Simulation summary

[DFT (PBEsol)] AgAuPt2 (space group P2/m, monoclinic), -1.5% biaxial strain in the (001) plane: mean atomic volume = 15.5 Å3/atom
[PBEsol0] WZ aluminium arsenide, on the lattice of GaAs: theoretical minimum direct band gap = 3.220 eV; vs lab value: unstrained AlAs (zincblende, F-43m): smallest direct gap = 3.14 eV (300 K, transmission)
[DFT (LDA)] beta-GaSe (space group P63/mmc), at 1.5 GPa: mean atomic volume = 22.6 Å3/atom; vs lab value: GaSe (P63/mmc) at ambient pressure: volume = 24.24 Å³/atom (diffraction)
[DFT (PBEsol)] AgAlCoTi (space group P4mm, tetragonal), -3.6% biaxial strain in the (001) plane, other dimensions held: softest optical mode frequency at q = 0 (negative if unstable) = 120.2 cm-1
[DFT (PBEsol)] ScTaP2 (space group P63/mmc): mean atomic volume = 16.6 Å3/atom
[DFT (r2SCAN)] Sb2O5 (space group P21/c), at 5 GPa: cell length a = 9.646 angstrom, cell parameter along the b axis = 4.820 angstrom, lattice parameter c = 7.131 angstrom, D_calc = 6.913 g cm⁻³, nearest-neighbor distance averaged over all atoms = 1.929 angstrom, shortest Sb–X distance (X in the first shell) = 1.876 angstrom; vs lab value: Sb2O5 (C2/c) at ambient pressure: density = 6.7 g/cm³
[PBE+D3(BJ)] matlockite-type bismuth(III) oxyiodide: static k value = 44.0
[PET-OMAD-S (machine-learned potential)] Au4In7Sb (space group Amm2, orthorhombic): heat of formation = -0.21 eV per atom
[MACE-MPA-0+D3(BJ) (machine-learned potential)] Mo2SSe2Te (space group P3m1, trigonal), -0.8% biaxial strain in the (0001) plane: E(ε) − E(0) = 1.584 meV per atom, half-trace of the in-plane stress tensor (compression negative) = -1.588 GPa
[rigid-ion Morse (force field)] O8TiZr3 (space group Amm2, orthorhombic), -1% uniaxial strain along [100] (remark: doubtful): mean atomic volume = 10.8 Å3/atom
[DFT (PBEsol)] BaCaSn2O6 (space group Pm): mean atomic volume = 13.7 Å3/atom
[DFT (PBEsol)] In2GaAlO6 (space group R3), +1% biaxial strain in the (11-20) plane: lattice parameter c = 14.19 angstrom, D_calc = 6.378 g cm⁻³, nearest-neighbor distance averaged over all atoms = 1.967 angstrom, shortest O–X distance (X in the first shell) = 1.898 angstrom, longest O bond length in the first coordination shell = 2.315 angstrom, perpendicular strain ε⊥ along the (11-20) normal = -0.844 %
[vdW-DF-C09] NbPCl (space group P-6m2) (remark: doubtful: it includes the strain energy of another functional's geometry): heat of formation = -0.71 eV per atom
[DFT (PBE)] L10 AuCu (space group P4/mmm), +2% biaxial strain in the (001) plane, other dimensions held (remark: without LO-TO splitting): highest phonon wavenumber at q = 0 (without LO–TO splitting) = 165 cm-1
[DFT (PBEsol)] AsBr2KSn2 (space group P-6m2, hexagonal): incompressibility = 31 GPa
[DFT (PBEsol)] AlCrN2Ti4 (space group P-6m2, hexagonal), +0.5% uniaxial strain along [0001]: density of states within about 0.2 eV of the Fermi energy = 0.696 states/eV per atom, spin polarisation in the vicinity of the Fermi level = -5.04 %, maximum spin magnetic moment on a single atom = 2.145 μ_B, E(ε) − E(0) = 0.258 meV per atom, uniaxial tensile stress (negative in compression) = 1.405 GPa
[DFT (PBEsol)] WTiO4 (space group Cmmm), +1.12% shear strain between [100] and [010]: nearest-neighbor distance averaged over all atoms = 1.971 angstrom, shortest Ti–X distance (X in the first shell) = 1.962 angstrom, longest Ti bond length in the first coordination shell = 1.994 angstrom
[PET-MAD-S 1.6 (machine-learned potential)] B1 carborundum, +3% biaxial strain in the (001) plane: softest optical mode frequency at q = 0 (negative if unstable) = 180.2 cm-1
[DFT (PBE)] AgBr4Cu3 (space group P-43m, cubic), +1% biaxial strain in the (001) plane: mean atomic volume = 25.6 Å3/atom
[DFT (PBE)] Sr2RuSnO6 (space group P4/mmm), at 2 GPa (remark: not the ground state; doubtful): magnetic moment = 0.18 μB/atom
[DFT (PBEsol)] MoNbS4, 2D sheet: work function Φ = 6.05 eV
[HSE03] dialuminum trisulfide (Al2S3) (space group R3, rhombohedral): theoretical minimum direct band gap = 2.925 eV; vs lab value: Al2S3 (P61): band gap = 4.1 eV
[rev-vdW-DF2] F2OSn2 (space group C2/m, monoclinic): mean atomic volume = 18.7 Å3/atom; vs lab value: volume = 18.87 Å³/atom (diffraction)
[PBE+D3(BJ)] Se6SnTaTi (space group P3m1, trigonal), at 4 GPa: cell length a = 3.537 angstrom, lattice parameter c = 17.26 angstrom, D_calc = 7.295 g cm⁻³, nearest-neighbor distance averaged over all atoms = 2.595 angstrom